Computed values

MACE-MPA-0 (machine-learned potential) run on CuAu-ordered AlGaAs₂ finished: atomic volume = 24 Å3/atom
PBE+D3(BJ) run on W₃VS₇Se in P3m1, No. 156, (0001) in-plane biaxial strain of +2.4% finished: atomic volume = 18 Å3/atom
MACE-MPA-0 (machine-learned potential) run on Fe₈Co₇Ni intermetallic in P4/mmm, No. 123, (001) in-plane biaxial strain of +1% finished: atomic volume = 12 Å3/atom
PBE+U run on MgFeAs₂O₇ in C2, No. 5 finished: atomic volume = 12 Å3/atom
GGA-PBEsol run on InGaPAs in P4̄m2, No. 115, (110) in-plane biaxial strain of -2.4% finished: atomic volume = 23 Å3/atom
GGA-PBE run on marcasite-type RuAs2 in Pnnm, at 16 GPa finished: atomic volume = 16 Å3/atom [experiment: RuAs2 (Pnnm) at ambient pressure: volume = 16.61 Å³/atom (diffraction)]
GGA-PBEsol run on InGa3O6 in Cm, at 1.5 GPa finished: atomic volume = 11 Å3/atom
MACE-MPA-0 (machine-learned potential) run on In₂NP in P3m1, No. 156, under uniaxial strain of -0.8% in the [11̄00] direction finished: atomic volume = 21 Å3/atom
LDA run on copper zinc tin selenide Cu₂ZnSnSe₄ in P4mm, No. 99 (remark: doubtful: it relaxed to a cell whose proportions differ from the given one's by over 8%) finished: atomic volume = 21 Å3/atom [experiment: Cu2ZnSnSe4 (I-42m): volume = 22.93 Å³/atom (diffraction)]
GGA-PBE run on W₂SeO₉ in P4/mmm, No. 123, at p = 4.5 GPa finished: atomic volume = 13 Å3/atom
GGA-PBEsol run on sodium gallium selenide NaGaSe₂ in I4/mcm, No. 140 finished: atomic volume = 22 Å3/atom
PET-OMAD-S+D3(BJ) (machine-learned potential) run on sodium cadmium phosphide NaCdP in P6₃mc, No. 186 finished: atomic volume = 24 Å3/atom
GFN1-xTB (tight binding) run on GeSi₇ in R3, No. 146, (0001) in-plane biaxial strain of -1.5% finished: atomic volume = 20 Å3/atom
MACE-MPA-0 (machine-learned potential) run on magnesium titanium oxide MgTiO₃ in R3̄c, No. 167, at p = 3 GPa finished: atomic volume = 10 Å3/atom [experiment: MgTiO3 (R-3) at ambient pressure: volume = 10.25 Å³/atom (diffraction)]
LDA run on GaB₃N₂As₂ in Pmm2, No. 25, at p = 2 GPa finished: atomic volume = 13 Å3/atom
GGA-PBEsol run on strontium zirconium titanium oxide Sr₂ZrTiO₆ in P4/mcc, No. 124, (001) in-plane biaxial strain of +1% finished: atomic volume = 13 Å3/atom
revPBE+D3(BJ) run on lanthanum rubidium oxide LaRbO₂ in R3̄m, No. 166, at p = 10 GPa finished: atomic volume = 20 Å3/atom [experiment: LaRbO2 (R-3m) at ambient pressure: volume = 19.82 Å³/atom (diffraction)]
GGA-PBEsol run on magnesium cobalt oxide MgCoO₂ in Pmn2₁, No. 31, (010) in-plane biaxial strain of -1% finished: atomic volume = 11 Å3/atom
SevenNet-l3i5 (machine-learned potential) run on vanadium niobium oxide VNbO₄ in I4̄m2, No. 119 finished: atomic volume = 13 Å3/atom
rev-vdW-DF2 run on Bi₄SeTe₅ in Cm, No. 8 finished: atomic volume = 33 Å3/atom
GGA-PBEsol run on titanium iron nitride TiFe₃N in Pm3̄m, No. 221 finished: atomic volume = 10 Å3/atom
GGA-PBEsol run on sodium chromium oxide NaCrO₂ in C2/m, No. 12, under uniaxial strain of -1.5% in the [001] direction finished: atomic volume = 10 Å3/atom
SCAN run on wurtzite HgTe finished: atomic volume = 34 Å3/atom [experiment: HgTe (F-43m): volume = 33.85 Å³/atom (diffraction)]
PET-OMAD-S (machine-learned potential) run on B₃Bi₃N₈ in P6̄, No. 174 finished: atomic volume = 11 Å3/atom